Al4GaBAs6 (Cm, No. 8), at the lattice parameters of GaAl4BP6
functional: PBEsol
computed bandgap energy: 0.6 eV

TaNaLi2S4 (P-42m, No. 111)
functional: PBEsol0
computed bandgap energy: 4.8 eV

beta-vanadium pentoxide (P2_1/m, No. 11)
functional: TPSS
computed bandgap energy: 1.5 eV
observed: V2O5 (orthorhombic alpha-V2O5, Pmmn): optical gap = 2.47 eV (powder, UV-Vis absorption)

Cd3PClI2 (Pm, No. 6)
functional: HSE06
computed bandgap energy: 2.1 eV

HfRb2Cl4Br2 (I4/mmm, No. 139)
functional: r2SCAN0
computed bandgap energy: 5.9 eV

SnCu3 (Immm, No. 71)
functional: r2SCAN
computed bandgap energy: 0.0 eV
observed: SnCu3 (Cmcm): band gap = 0 eV (metallic, no gap)

NbTlOBr4 (C2, No. 5), [010], [100] shear strain component = +1.8%
functional: rVV10
computed bandgap energy: 1.0 eV

nitrogen (P4_2/mnm, No. 136)
functional: HSE06+D3
computed bandgap energy: 9.1 eV
observed: N2 (Pa-3): optical gap = 8.5 eV (film, 6 K, VUV absorption)

ZrGeSb (P4/nmm, No. 129), uniaxial [001] strain of +2%
functional: HSE06
computed bandgap energy: 0.0 eV

germanium dioxide (C2, No. 5)
functional: PBEsol
computed bandgap energy: 3.6 eV
observed: GeO2 (amorphous): optical gap = 5.63 eV

YCaPS (R3m, No. 160)
functional: HSE06
computed bandgap energy: 1.3 eV

KAgZn3O4 (Cm), +2.4% biaxial strain in the (010) plane, other dimensions held
functional: DD-r2SCANH
computed bandgap energy: 2.3 eV